{"compound": "metallic rhodium (Rh)", "space_group": "Fm3̄m, #225", "method": "GFN1-xTB (tight binding)", "volume [Å3/atom]": 14.2, "lab value": "volume 13.75 Å³/atom (diffraction)"}
{"compound": "In₂BAlN₄", "space_group": "Pm, #6", "method": "PET-OMAD-S (machine-learned potential)", "heat of formation [eV per atom]": -0.29}
{"compound": "zirconium oxide (ZrO₂)", "space_group": "Pca2₁, #29", "method": "r²SCAN", "volume [Å3/atom]": 11.4, "lab value": "volume 11.28 Å³/atom (diffraction)"}
{"compound": "cubic Laves phase yttrium dialuminide", "method": "RPBE", "volume [Å3/atom]": 20.8}
{"compound": "germanium(IV) nitride (Ge₃N₄)", "space_group": "P31c, #159", "system": "(112̄0) in-plane biaxial strain of +1.5%", "method": "PBEsol", "(112̄0) out-of-plane strain [%]": -1.093}
{"compound": "VNbO₄", "space_group": "Pmmm, #47", "system": "(001) in-plane biaxial strain of +0.5%", "method": "SevenNet-l3i5 (machine-learned potential)", "energy relative to the unstrained structure [meV/atom]": 0.732, "average in-plane stress (tensile positive) [GPa]": 2.001}
{"compound": "TiNbAl₆", "space_group": "Cmmm, #65", "method": "PBE", "volume [Å3/atom]": 16.0}
{"compound": "Sr3Ru2O5Br2", "space_group": "I4/mmm", "method": "PBEsol", "remark": "doubtful", "c-axis lattice parameter [angstrom]": 25.60}
{"compound": "ordered Hf₀.₇₅Zr₀.₂₅O₂", "space_group": "P4̄2m, #111", "system": "+1% (001) biaxial strain, out-of-plane dimension fixed", "method": "PBEsol", "⟨d_NN⟩ [angstrom]": 2.065, "distance from oxygen to the furthest atom in its first coordination sphere [angstrom]": 2.093}
{"compound": "Sn₅Si₇", "space_group": "Cm, #8", "method": "PBEsol", "volume [Å3/atom]": 25.5}
{"compound": "ordered VTa₀.₅Nb₀.₅O₄", "space_group": "Immm, #71", "system": "alternating spin-up and spin-down (110) planes", "method": "PBE", "net spin moment [μB/atom]": 0.00}
{"compound": "SrCdAsF", "space_group": "P4/nmm, #129", "method": "SevenNet-l3i5 (machine-learned potential)", "volume [Å3/atom]": 21.9}
{"compound": "AuCuNiSn", "space_group": "F-43m", "method": "PBE", "electronic DOS in a window of about ±0.2 eV centered on the Fermi energy [states/eV per atom]": 0.530, "Fermi-surface average of v_F [10⁵ m/s]": 6.190}
{"compound": "Hf2TiS3Se3", "system": "sheet, on the lattice of Hf2ZrS3Se3", "method": "HSE06", "E_vac − E_VBM [eV]": 6.30}
{"compound": "MgPbSSe", "space_group": "P3m1, #156", "method": "PBEsol", "calculated E_gap [eV]": 0.95}
{"compound": "wurtzite zinc(II) oxide", "space_group": "P6₃mc, #186", "system": "under uniaxial strain of +1% in the [112̄0] direction", "method": "PBEsol", "a-axis length [angstrom]": 3.235, "c-axis lattice parameter [angstrom]": 5.211, "density ρ [g/cm^3]": 5.684, "⟨d_NN⟩ [angstrom]": 1.975, "min. O–1NN distance [angstrom]": 1.975, "distance from oxygen to the furthest atom in its first coordination sphere [angstrom]": 1.982, "lab value": "unstrained ZnO (P63mc): density 5.606 g/cm³ (bulk); unstrained ZnO (hexagonal, P63mc): a = 3.249, c = 5.205 Å"}
{"compound": "ordered Ge₀.₆₂₅Sn₀.₃₇₅", "space_group": "P3m1, #156", "system": "under uniaxial strain of -3.6% in the [0001] direction", "method": "GFN1-xTB (tight binding)", "volume [Å3/atom]": 26.9}
{"compound": "ordered Mg₀.₅Zn₀.₅O", "space_group": "R3̄m, #166", "system": "under uniaxial strain of -1% in the [0001] direction", "method": "PBEsol", "lowest zone-center optical phonon frequency (negative if imaginary) [cm-1]": 169.9, "direction-averaged optical dielectric constant": 4.021}
{"compound": "RhCuAl₂", "space_group": "P4/mmm, #123", "method": "r²SCAN", "electronic DOS in a window of about ±0.2 eV centered on the Fermi energy [states/eV per atom]": 0.279, "Fermi-surface average of v_F [10⁵ m/s]": 7.399}
{"compound": "ZrRuN2", "space_group": "R-3m", "method": "PBEsol", "volume [Å3/atom]": 10.3}
{"compound": "ordered Ba₀.₅Ca₀.₅FCl", "space_group": "R3m, #160", "method": "PBE+D3", "Voigt–Reuss–Hill shear modulus [GPa]": 7.72, "Hill-averaged Young's modulus [GPa]": 21.93, "C11 [GPa]": 63.48, "C12 [GPa]": 44.49, "C13 [GPa]": 29.34}
{"compound": "CdZn5S3Se3", "space_group": "P3m1", "method": "HSE06", "calculated E_gap [eV]": 2.23}
{"compound": "SnGe₄Si₇", "space_group": "Cm, #8", "method": "r²SCAN", "Voigt–Reuss–Hill shear modulus [GPa]": 58.49, "Hill-averaged Young's modulus [GPa]": 141.7, "Poisson's ratio ν_H in the Hill approximation": 0.211, "Vickers hardness (empirical model) [GPa]": 8.832, "polycrystalline longitudinal sound velocity [km/s]": 6.476}
{"compound": "Sr₂ZrRuO₆", "space_group": "I4/m, #87", "system": "under uniaxial strain of -2% in the [001] direction", "method": "PBE", "net spin moment [μB/atom]": 0.20}